DFT results

According to r2SCAN+U, orthorhombic CaMoO3 has a maximum local magnetic moment of 1.05 μB and a magnetic energy difference ΔE = E_other − EFM (lowest-energy other order) of -39 meV per magnetic atom.
According to r2SCAN, LuMnSi in Pnma has a maximum local magnetic moment of 3.49 μB, a saturation magnetic polarisation Js of 0.00 T, a magnitude of the spin polarization at the Fermi level of 0.00 % and a magnetic energy difference ΔE = E_other − EFM (lowest-energy other order) of -123 meV per magnetic atom. Measurements on it find an ordered moment of 2.18 μB (for Mn, at 2 K, by neutron diffraction).
According to r2SCAN, Sr2Fe2Sn2N in C2/m has a maximum local magnetic moment of 2.50 μB, a saturation magnetic polarisation Js of 0.00 T, a magnitude of the spin polarization at the Fermi level of 0.00 % and a magnetic energy difference ΔE = E_other − EFM (lowest-energy other order) of -354 meV per magnetic atom.
According to r2SCAN, Co2FeO4 in Imma has a maximum local magnetic moment of 3.85 μB, a saturation magnetic polarisation Js of 0.34 T and a magnetic energy difference ΔE = E_other − EFM (lowest-energy other order) of -129 meV per magnetic atom. In the lab, Co2FeO4 (spinel, Fd-3m) shows a saturation moment per atom of 0.143 μB.
According to r2SCAN, alpha-NaMnO2 in C2/m has a maximum local magnetic moment of 3.22 μB, a saturation magnetic polarisation Js of 0.00 T and a magnetic energy difference ΔE = E_other − EFM (lowest-energy other order) of -73 meV per magnetic atom. When it is measured, the ordered moment is 2.92 μB (for Mn, neutron powder diffraction).
According to r2SCAN+U, Sr2Cu2VF12 in P-1 has a maximum local magnetic moment of 0.78 μB, a saturation magnetic polarisation Js of 0.00 T and a magnetic energy difference ΔE = E_other − EFM (lowest-energy other order) of -9 meV per magnetic atom.
According to HSEsol, Cu2CoO4 in Fd-3m has a maximum local magnetic moment of 2.32 μB, a saturation magnetic polarisation Js of 0.17 T and a magnetic energy difference ΔE = E_other − EFM (lowest-energy other order) of -88 meV per magnetic atom.
At the r2SCAN level, Ni8Ir in I4/mmm shows a maximum local magnetic moment of 0.90 μB, a saturation magnetic polarisation Js of 0.85 T, a magnitude of the spin polarization at the Fermi level of 69 % and a magnetic energy difference ΔE = E_other − EFM (lowest-energy other order) of 80 meV per magnetic atom.
At the r2SCAN level, Sr2Ir3O8 in R-3m (remark: the magnetic order is undecided) shows a maximum local magnetic moment of 0.12 μB, a saturation magnetic polarisation Js of 0.06 T and a magnitude of the spin polarization at the Fermi level of 67 %.
At the PBEsol level, NdTiGe in P4/nmm (remark: 4f moments left out; the magnetic order is undecided) shows a maximum local magnetic moment of 0.23 μB, a saturation magnetic polarisation Js of 0.02 T, a magnitude of the spin polarization at the Fermi level of 7 % and a magnetic energy difference ΔE = E_other − EFM (lowest-energy other order) of 4 meV per magnetic atom. In experiments on NdTiGe (P4/nmm), the ordered moment is 2.48 μB (for Nd, 2 K, neutron powder diffraction).
At the r2SCAN level, Co3Ga in P6_3/mmc shows a maximum local magnetic moment of 1.77 μB, a saturation magnetic polarisation Js of 1.27 T, a magnitude of the spin polarization at the Fermi level of 73 % and a magnetic energy difference ΔE = E_other − EFM (lowest-energy other order) of 23 meV per magnetic atom.
According to r2SCAN, VCrC in P2_12_12 (remark: the magnetic order is undecided) has a maximum local magnetic moment of 0.71 μB, a saturation magnetic polarisation Js of 0.00 T, a magnitude of the spin polarization at the Fermi level of 0.00 % and a magnetic energy difference ΔE = E_other − EFM (lowest-energy other order) of -3 meV per magnetic atom.
According to OFR2, Co2Si in Pnma has a maximum local magnetic moment of 0.69 μB, a saturation magnetic polarisation Js of 0.36 T, a magnitude of the spin polarization at the Fermi level of 9 % and a magnetic energy difference ΔE = E_other − EFM (lowest-energy other order) of 5 meV per magnetic atom.
At the HSE06 level, LiCrVO4 in Imma shows a maximum local magnetic moment of 2.43 μB, a saturation magnetic polarisation Js of 0.00 T and a magnetic energy difference ΔE = E_other − EFM (lowest-energy other order) of -8 meV per magnetic atom.
According to r2SCAN, FeV2S4 in C2/m has a maximum local magnetic moment of 3.34 μB, a saturation magnetic polarisation Js of 0.00 T, a magnitude of the spin polarization at the Fermi level of 100 % and a magnetic energy difference ΔE = E_other − EFM (lowest-energy other order) of -54 meV per magnetic atom.
According to r2SCAN, ScNi4Ag in F-43m has a maximum local magnetic moment of 0.39 μB, a saturation magnetic polarisation Js of 0.19 T, a magnitude of the spin polarization at the Fermi level of 63 % and a magnetic energy difference ΔE = E_other − EFM (lowest-energy other order) of 6 meV per magnetic atom.
At the r2SCAN level, CrP4 in C2/c shows a maximum local magnetic moment of 1.49 μB, a saturation magnetic polarisation Js of 0.00 T and a magnetic energy difference ΔE = E_other − EFM (lowest-energy other order) of -5 meV per magnetic atom.
At the r2SCAN+U level, CrVO4 in Cmmm shows a maximum local magnetic moment of 2.21 μB, a saturation magnetic polarisation Js of 0.60 T, a magnitude of the spin polarization at the Fermi level of 100 % and a magnetic energy difference ΔE = E_other − EFM (lowest-energy other order) of 17 meV per magnetic atom. As measured, CrVO4 (CrVO4 type, Cmcm) has an ordered moment of 2.1 μB (for Cr, neutron diffraction).
According to r2SCAN+U, HfV3O9 in Cc (remark: the magnetic order is undecided) has a maximum local magnetic moment of 0.58 μB, a saturation magnetic polarisation Js of 0.05 T and a magnetic energy difference ΔE = E_other − EFM (lowest-energy other order) of 0.0 meV per magnetic atom.
At the r2SCAN+U level, Mg2FeO2(BO3) in Pbam shows a maximum local magnetic moment of 3.98 μB, a saturation magnetic polarisation Js of 0.00 T and a magnetic energy difference ΔE = E_other − EFM (lowest-energy other order) of -8 meV per magnetic atom.
According to r2SCAN, Mn3Co4Ge in I4/mmm has a maximum local magnetic moment of 3.09 μB, a saturation magnetic polarisation Js of 1.65 T, a magnitude of the spin polarization at the Fermi level of 91.4 % and a magnetic energy difference ΔE = E_other − EFM (lowest-energy other order) of 105 meV per magnetic atom.
At the r2SCAN level, Ba3Sc2O7 in I4/mmm (remark: the magnetic order is undecided) shows a maximum local magnetic moment of 0.38 μB, a saturation magnetic polarisation Js of 0.12 T, a magnitude of the spin polarization at the Fermi level of 100 % and a magnetic energy difference ΔE = E_other − EFM (lowest-energy other order) of 3 meV per magnetic atom.
At the r2SCAN level, V3Se4 in C2/m shows a maximum local magnetic moment of 2.00 μB, a saturation magnetic polarisation Js of 0.00 T, a magnitude of the spin polarization at the Fermi level of 0.00 % and a magnetic energy difference ΔE = E_other − EFM (lowest-energy other order) of -52 meV per magnetic atom.
At the r2SCAN+U level, MoF3 in R-3c shows a maximum local magnetic moment of 1.75 μB, a saturation magnetic polarisation Js of 0.00 T and a magnetic energy difference ΔE = E_other − EFM (lowest-energy other order) of -12 meV per magnetic atom. In experiments on it, the ordered moment is 3 μB (distorted ReO3 type, for Mo).
According to r2SCAN, Co2(AsO4)Cl in P4/nmm has a maximum local magnetic moment of 2.54 μB, a saturation magnetic polarisation Js of 0.00 T and a magnetic energy difference ΔE = E_other − EFM (lowest-energy other order) of -24 meV per magnetic atom.
At the r2SCAN level, MnOs in P-6m2 shows a maximum local magnetic moment of 3.30 μB, a saturation magnetic polarisation Js of 0.00 T, a magnitude of the spin polarization at the Fermi level of 0.00 % and a magnetic energy difference ΔE = E_other − EFM (lowest-energy other order) of -281 meV per magnetic atom.
According to r2SCAN, NbV3O8 in Cm has a maximum local magnetic moment of 1.32 μB, a saturation magnetic polarisation Js of 0.32 T and a magnetic energy difference ΔE = E_other − EFM (lowest-energy other order) of 4 meV per magnetic atom.
At the r2SCAN level, Mn6RhPt in P4/mmm shows a maximum local magnetic moment of 3.92 μB, a saturation magnetic polarisation Js of 0.73 T, a magnitude of the spin polarization at the Fermi level of 43 % and a magnetic energy difference ΔE = E_other − EFM (lowest-energy other order) of -249 meV per magnetic atom. As measured, Mn6RhPt (alloy, Pm-3m) has an ordered moment of 3.5 μB (for Mn, 77 K, neutron powder diffraction).
According to r2SCAN, calcite-type FeBO3 has a maximum local magnetic moment of 3.94 μB, a saturation magnetic polarisation Js of 0.00 T and a magnetic energy difference ΔE = E_other − EFM (lowest-energy other order) of -165 meV per magnetic atom. In experiments on FeBO3 (R-3c), the ordered moment is 4.7 μB (for Fe, 77 K) and the saturation magnetisation is 0.0115 T (300 K, weak net magnetisation of antiferromagnet).
According to r2SCAN+U, GaV2O5 in P-1 has a maximum local magnetic moment of 1.51 μB, a saturation magnetic polarisation Js of 0.00 T and a magnetic energy difference ΔE = E_other − EFM (lowest-energy other order) of -6 meV per magnetic atom.
At the r2SCAN level, LaThCo4 in R3m shows a maximum local magnetic moment of 1.56 μB, a saturation magnetic polarisation Js of 0.00 T and a magnitude of the spin polarization at the Fermi level of 0.00 %.
At the r2SCAN+U level, Ba8Mn8O23 in Amm2 shows a maximum local magnetic moment of 3.15 μB, a saturation magnetic polarisation Js of 0.00 T and a magnetic energy difference ΔE = E_other − EFM (lowest-energy other order) of -70 meV per magnetic atom.